{"compound": "Pd5Cu3", "space_group": "P4/mmm", "system": "+2.25% shear strain between [100] and [001]", "method": "DFT (PBEsol)", "calculated band gap [eV]": 0.0}
{"compound": "InGaN2", "space_group": "P-3m1", "method": "M05", "calculated band gap [eV]": 2.3, "lab value": "In0.5Ga0.5N (alloy, wurtzite, P63mc): band gap 1.75 eV (film, 295 K, optical absorption)"}
{"compound": "V2CoMg", "space_group": "F-43m", "method": "PET-OMat-S (machine-learned potential)", "GH [GPa]": 43.23, "isotropic Young's modulus in the Voigt–Reuss–Hill (VRH) scheme [GPa]": 116.5, "c11 [GPa]": 194.7, "c12 [GPa]": 93.06, "c44 [GPa]": 38.79, "Poisson's ratio (Voigt–Reuss–Hill average)": 0.347}
{"compound": "In6P4AsSb", "space_group": "P3m1", "method": "rMS-RPBEl", "cell volume per atom [Å³/atom]": 28}